With hybrid DFT (HSE06), we obtain for the (010) surface of Ga5AlN3Sb3 (space group Cm) (16.7 Å film) an electron affinity χ of 3.83 eV.
With DFT (r2SCAN), we obtain for Rb2PdSSe (100) (space group #36) (t_film = 7.4 Å) an electron affinity χ of 1.99 eV.
Calculations on BaHOBr (010) (space group #62) (t_film = 10.8 Å) with PBEsol+D3 yield an electron affinity χ of 1.54 eV.
With rMS-RPBEl, we obtain for a (110) thin film of indium phosphide (InP) (approximately 10 Å thick, with Sb on the outermost P sites) an electron affinity χ of 3.76 eV.
With hybrid DFT (HSE06), we obtain for a phosphorus atom occupying a sulfur lattice site (P_S) (site 2 of 6) in a sheet of W4MoS6Te4 (1-in-18 replacement) (remark: doubtful) an electron affinity χ of 4.68 eV.
With DFT-PBEsol, we obtain for the (10-10) surface of Cs2ThI6 (space group P-3m1) (7.2 Å film) an electron affinity χ of 2.42 eV.
With N12-SX, we obtain for ordered In0.25Al0.75As (11-20) (space group #156) (t_film = 4.1 Å) an electron affinity χ of 3.24 eV.
With DFT-PBEsol, we obtain for a neutral vacant bromine site (Va_Br) (next to 3 Ge) in a sheet of PbGe2Br6 (supercell size: 27 atoms) an electron affinity χ of 4.64 eV.
Calculations on a two-dimensional (2D) nanosheet of β-indium monoselenide (space group #194) (2 layers thick) with HSE06@PBE yield an electron affinity χ of 4.31 eV. In experiments on InSe (layered, R3m), the electron affinity is 4.45 eV (few layers).
Calculations on the (100) surface of SnGe3 (space group C2) (10.4 Å film, hydrogen-capped) with DFT (r2SCAN) yield an electron affinity χ of 3.67 eV.
Calculations on a sheet of GeI2 (space group P-3m1) (1 layer) with r2SCAN+rVV10 yield an electron affinity χ of 3.61 eV.
Calculations on BaTlSb (10-10) (space group #186) (t_film = 12.6 Å) with r2SCAN+SOC yield an electron affinity χ of 2.84 eV.